hybrid DFT (HSE06) predicts that monoclinic PdGeS<sub>4</sub> (P2/m) has a calculated band gap of 1.01 eV. rev-vdW-DF2 gives HfNb3Ta4Ge4 (Amm2) a calculated band gap of 0.00 eV. HISS gives fluorite-type lanthanum dihydride (+3% (110) biaxial strain) a calculated band gap of 0.00 eV. In the lab, unstrained LaH2 (Fm-3m) shows a band gap of 0 eV (a metal, no gap). hybrid DFT (HSE06) predicts that tetragonal InGaAlBN<sub>4</sub> (I-4) has a calculated band gap of 3.17 eV.